DFT results

When Ag3PS4 (silver thiophosphate) in Pmn21 is calculated with PET-MAD-S 1.6 (machine-learned potential), the cell volume per atom is 21.3 Å^3/atom. Experimentally, it has a volume of 21.32 Å³/atom (diffraction).
We ran PET-OMAD-S (machine-learned potential) on NaInSi in P4/nmm and found that its polycrystalline shear modulus in the Voigt-Reuss-Hill approximation is 13.57 GPa, its isotropic Young's modulus in the Voigt–Reuss–Hill (VRH) scheme is 35.71 GPa, its elastic modulus C11 is 52.86 GPa, its elastic modulus C12 is 31.79 GPa, its elastic modulus C13 is 18.20 GPa and its elastic modulus C33 is 50.49 GPa.